Benchmark for FeSO4 (Cmcm)

Density. Calculations give 3.784 g/cm³ with PBEsol. Measurements give 3.65 g/cm³ (α, CrVO4 type, powder, X-ray density).

Formation energy. Calculations give -1.28 eV/atom with PBEsol. Measurements give -928.85 kJ/mol, or -1.6045 eV/atom (formation enthalpy, 298 K) and -932 kJ/mol, or -1.61 eV/atom (formation enthalpy, powder, 298.15 K, enthalpy of solution).